| crystal | space group | system | method | remark | result | expt. |
|---|---|---|---|---|---|---|
| orthorhombic Nb2K4S11 | Pca21, no. 29 | - | HSE06+D3 | - | calculated band gap 2.26 eV | - |
| alpha-sodium metavanadate | - | - | HSE06+D3 | - | formation energy -2.35 eV/atom | formation enthalpy -1147.7 kJ/mol (298 K) |
| tetragonal zinc fluoride | - | - | PET-OMAD, Reuss's bound at 300 K, on a structure that the potential relaxed and DFT didn't | - | bulk modulus 99 GPa | bulk modulus 110.54 GPa (rutile, 298 K, adiabatic, Hill average of single-crystal constants, ultrasonic pulse) |
| delta-Y2S3 | P21/m | - | B3LYP | - | calculated band gap 2.94 eV | band gap 2.58 eV (monoclinic) |
| BiMn2O5 | Pbam | - | MS2 | in its own antiferromagnetic order | net magnetic moment 0.00 μB/atom | - |
| alpha-lithium orthoborate | - | geometry optimized at the r²SCAN+rVV10 level | r²SCAN | - | electronic permittivity 2.54 | - |
| sulvanite VCu3S4 | - | - | PET-OMAD, harmonic, on a structure that the potential relaxed and DFT didn't | without LO-TO splitting | highest zone-center phonon frequency 440 cm-1 | - |
| tetragonal Sn2ZnK2Se6 | P4/ncc, no. 130 | - | r2SCAN+D3 | - | volume 29.6 Å³/atom | volume 29.55 Å³/atom (293 K, diffraction) |
| rhombohedral barium orthovanadate (Ba3V2O8) | R-3m, no. 166 | - | HSE06 | - | calculated least direct gap 5.65 eV | band gap 3.8 eV (powder, diffuse reflectance) |
| delafossite copper indium oxide | R-3m, no. 166 | - | r²SCAN | the highest of several in any direction | LO phonon at Γ 722 cm⁻¹ | - |
| BaAg2SnS4 | I222 | - | r²SCAN | - | calculated band gap 0.83 eV | band gap 1.77 eV (orthorhombic, single crystal) |
| C15 Fe2Gd | - | - | rVV10 | - | spin moment of Gd 7.27 μB; spin moment of Fe 1.91 μB | - |
| rocksalt rubidium fluoride | - | - | HSEsol | of the electrons alone, at long wavelengths | refractive index 1.42; birefringence 0.000 | refractive index 1.396 (cubic, at 589 nm) |
| rhombohedral Ir3La | R-3m, no. 166 | - | PET-OMat (a learned potential that was trained on PBE), at its own relaxed structure and not DFT's | - | volume 18.8 Å³/atom | - |
| monoclinic NbS2Cl2 | C2/m, no. 12 | geometry optimized at the r²SCAN+rVV10 level | r2SCAN+rVV10 with independent particles and HSE06's gap, where absorption reaches 1 per μm | - | calculated optical gap 2.88 eV | band gap 1.89 eV (single crystal, 298 K, indirect, optical absorption) |
| monoclinic zirconium tetrachloride (ZrCl4) | P2/c, no. 13 | - | rev-vdW-DF2 | - | calculated band gap 3.49 eV | - |
| SmAlO3 | Pnma | - | r²SCAN | - | bulk modulus 200 GPa | bulk modulus 198 GPa (orthorhombic perovskite, Brillouin scattering) |
| delafossite CuLaO2 | R-3m, no. 166 | - | BEEF-vdW | without LO-TO splitting | highest zone-center phonon frequency 607 cm-1 | highest zone-centre phonon 652 cm⁻¹ (3-layer polytype, powder, Raman) |
| orthorhombic Au2V | Cmcm, no. 63 | - | HSE06 | in its own antiferromagnetic order | net magnetic moment 0.00 μB/atom | - |
| delta-titanium hydride | - | - | OFR2 | - | volume 7.0 Å³/atom | volume 7.42 Å³/atom (diffraction) |
| LaIn3 | Pm-3m | - | LAK | - | volume 29.2 Å³/atom | - |
| hexagonal MnPtGa | P63/mmc | - | BLYP | in its own antiferromagnetic order | net magnetic moment 0.00 μB/atom | saturation moment per atom 1.1 μB (single crystal, 2 K, SQUID-VSM magnetometry) |
| orthorhombic TaTlS3 | Pnma, no. 62 | - | PBE0 | - | lattice constant a 9.447 Å; lattice constant b 3.517 Å; lattice constant c 14.530 Å | a = 9.228, b = 3.503, c = 14.209 Å (diffraction, on the paper's own axes) |
| orthorhombic Ga2Ru | Fddd, no. 70 | - | PBE0 | - | calculated least direct gap 2.10 eV | - |